{"formula": "(100) CdRb2F2Cl2 surface", "sg": "I4/mmm", "case": "thickness t = 6.9 Å", "xc": "HISS", "calculated minimum direct band gap [eV]": 5.646}
{"formula": "CsGaP", "sg": "Immm", "xc": "DFT-HSE06", "remark": "doubtful", "calculated minimum direct band gap [eV]": 1.412}
{"formula": "(11-20) Ga4CdSb4S surface", "sg": "R3m", "case": "thickness t = 4.3 Å", "xc": "DFT-HSE06", "calculated minimum direct band gap [eV]": 2.117}
{"formula": "(100) cadmium metastannate surface", "sg": "Pnma", "case": "thickness t = 11.2 Å", "xc": "HSE03", "calculated minimum direct band gap [eV]": 2.266, "expt.": "bulk CdSnO3 (Pnma): band gap = 3.0 eV (powder)"}
{"formula": "(110) magnesium germanium nitride surface", "sg": "I-42d", "case": "thickness t = 5.0 Å", "xc": "DFT-HSE06", "calculated minimum direct band gap [eV]": 2.783, "expt.": "MgGeN2 (Pna21): band gap = 4.28 eV (film, optical transmittance)"}
{"formula": "(100) ZnSrOTe surface", "sg": "Cmc2_1", "case": "thickness t = 4.2 Å", "xc": "r2SCAN+rVV10", "calculated minimum direct band gap [eV]": 2.689}
{"formula": "CaInBr3", "case": "(010) film, about 14 Å thick, with Tl for the outermost In", "xc": "DFT-HSE06", "calculated minimum direct band gap [eV]": 3.853}
{"formula": "CsAlCl4", "sg": "Pnma", "xc": "DFT-PBEsol", "calculated minimum direct band gap [eV]": 5.385}
{"formula": "(100) CdMgS2 surface", "sg": "P-4m2", "case": "thickness t = 6.1 Å", "xc": "DFT-HSE06", "calculated minimum direct band gap [eV]": 3.188}
{"formula": "ZnCd4S5", "case": "(010) surface slab, slab thickness ca. 10 Å, Miller indices {110} in the underlying cubic lattice, Se substitution at the outermost S positions", "xc": "DFT-PBEsol", "calculated minimum direct band gap [eV]": 1.386}
{"formula": "(010) LaBaNO surface", "sg": "Pca2_1", "case": "thickness t = 8.6 Å", "xc": "DFT-HSE06", "calculated minimum direct band gap [eV]": 1.227}
{"formula": "(110) ZnSrBaP2 surface", "sg": "Cmc2_1", "case": "thickness t = 8.2 Å", "xc": "vdW-DF3-opt2", "calculated minimum direct band gap [eV]": 1.012}
{"formula": "(100) bismuth orthophosphate surface", "sg": "Cmcm", "case": "thickness t = 7.0 Å", "xc": "DFT-PBEsol", "calculated minimum direct band gap [eV]": 3.200}
{"formula": "Rb2PdH2", "sg": "I4/mmm", "xc": "DFT (LDA)", "calculated minimum direct band gap [eV]": 1.109}
{"formula": "Pt3Ti2S5Se5", "sg": "Cm", "case": "nanosheet, layer count 1", "xc": "HSE06+D3(BJ)", "calculated minimum direct band gap [eV]": 1.340}
{"formula": "(11-20) Ba2Li2PSb surface", "sg": "P-6m2", "case": "thickness t = 9.4 Å", "xc": "DFT (LDA)", "calculated minimum direct band gap [eV]": 0.731}